Simulation summary

Formula & Space group & Case & Theory & Remark & Result & experimental value \\
\hline
WTaSe$_4$ & - & nanosheet & DFT-PBE & - & E$_{vac}$ − E$_F$ 5.29 eV & - \\
calcium fluoride & Fm$\bar{3}$m, No. 225 & - & DFT-PBE & - & static ε$_r$ 8.4 & static permittivity = 6.81 (fluorite) \\
antifluorite magnesium plumbide & - & +2% uniaxial strain along [110], other dimensions held & DFT-PBEsol & - & mean distance to the closest neighbouring atom 2.965 Å; min. Mg–1NN distance 2.965 Å; longest Mg bond length in the first coordination shell 2.989 Å & - \\
fluorite-type cobalt disilicide & Fm$\bar{3}$m, No. 225 & -1.5% biaxial strain in the (110) plane & DFT-PBEsol & without LO-TO splitting & top zone-centre optical mode 366 cm⁻¹ & - \\
Ge5Si & P3m1 & - & MS2 & - & V/N 22.3 Å^3/atom & - \\
HfZrH4 & R-3m & - & DFT-PBEsol & - & V/N 8.8 Å^3/atom & - \\
wurtzite aluminum nitride & - & +1% biaxial strain in the (0001) plane & DFT-PBE & - & lowest zone-centre optic mode frequency (negative when imaginary) 239.3 cm⁻¹; relative permittivity ε$_r$ (electronic contribution, averaged over directions) 4.590 & unstrained AlN (P63mc): electronic permittivity = 4.6 \\
AgBSi & P6$_3$/mmc, No. 194 & at 2.5 GPa & DFT-PBEsol & - & unit-cell parameter a 3.415 Å; c-axis length 7.990 Å; crystallographic density D$_x$ 6.042 g/cm³; mean distance to the closest neighbouring atom 2.250 Å; min. Si–1NN distance 1.971 Å; longest Si bond length in the first coordination shell 1.971 Å & - \\
Sn$_2$PbBaO$_6$ & P4/mmm, No. 123 & +0.5% uniaxial strain along [001] & DFT-PBE & doubtful & hole conductivity effective mass (directional harmonic mean) 1.482 m_e & - \\
gallium phosphate & I$\bar{4}$, No. 82 & +1.2% uniaxial strain along [110] & DFT-r2SCAN & - & c-axis length 7.394 Å; crystallographic density D$_x$ 3.023 g/cm³; mean distance to the closest neighbouring atom 1.580 Å; min. P–1NN distance 1.531 Å; longest P bond length in the first coordination shell 1.531 Å; average strain perpendicular to the loading direction -0.166 % & unstrained GaPO4 (α-quartz homeotype, P3121): density = 3.57 g/cm³ (single crystal, 298 K) \\
AlGa$_5$P$_6$ & C222, No. 21 & -1.2% biaxial strain in the (001) plane & DFT-r2SCAN & - & lowest zone-centre optic mode frequency (negative when imaginary) 102.6 cm⁻¹; relative permittivity ε$_r$ (electronic contribution, averaged over directions) 8.963; n$_{avg}$ (long-wavelength limit, mean over directions) 2.994 & - \\
face-centered cubic aluminum & - & - & PBE+D3 & - & density of electronic states g(E) within roughly 0.2 eV on either side of the Fermi level 0.387 states/eV per atom; mean carrier speed at the Fermi energy 14.93 10⁵ m/s; G$_H$ 36.34 GPa; VRH-averaged elastic modulus E 95.27 GPa; elastic constant C$_{11}$ 125.0 GPa; elastic constant C$_{12}$ 63.38 GPa & shear modulus = 25 GPa, Young's modulus = 68.9 GPa (fcc, 298 K), C11 = 108 GPa (fcc, single crystal, 298 K), C12 = 60.41 GPa (single crystal, 298 K) \\
InGaO3 & R-3 & +2.4% biaxial strain in the (0001) plane & GLLB-SC & - & m$_e$* 0.23 m_e & - \\
AuBr & P42/ncm & +2% uniaxial strain along [100] & PBE+D3(BJ) & without LO-TO splitting & top zone-centre optical mode 240 cm⁻¹ & - \\
Al2PAs & R3m & - & PET-MAD-S 1.6 (machine-learned potential) & - & lowest zone-centre optic mode frequency (negative when imaginary) 91.40 cm⁻¹ & - \\
Cs2LiScCl6 & R-3m, rhombohedral & - & DFT (LDA) & - & hole conductivity effective mass (directional harmonic mean) 1.404 m_e & - \\
InBNP & P$\bar{6}$m2, No. 187 & - & DFT (LDA) & doubtful: it includes the strain energy of another functional's geometry & E$_f$ 1.90 eV per atom & - \\
TiGeN$_2$O & Cc, No. 9 & - & DFT-r2SCAN & - & min. O–1NN distance 1.766 Å; longest O bond length in the first coordination shell 1.807 Å & - \\
Mn$_2$CaP$_2$ & P$\bar{3}$m1, No. 164 & spins alternating (11-20) planes & DFT-PBEsol & - & V/N 16.2 Å^3/atom & - \\
CrS & P63/mmc & - & DFT (LDA) & - & V/N 12.4 Å^3/atom & volume = 14.81 Å³/atom (diffraction) \\
Hf$_2$CN & R$\bar{3}$m, No. 166 & - & DFT (LDA) & - & density of electronic states g(E) within roughly 0.2 eV on either side of the Fermi level 0.229 states/eV per atom; mean carrier speed at the Fermi energy 8.870 10⁵ m/s & - \\
GeSi7 & R3m & - & GFN1-xTB (tight binding) & - & V/N 22.2 Å^3/atom & - \\
KBiHf2O6 & Amm2 & started as Amm2 & DFT-PBE & - & E$_f$ -2.63 eV per atom & - \\
NbVO$_4$ & Cmmm, No. 65 & +1.5% biaxial strain in the (001) plane, other dimensions held & PET-OMat-S (machine-learned potential) & - & E(ε) − E(0) 6.133 meV per atom; mean in-plane normal stress in the tension-positive convention 5.401 GPa & - \\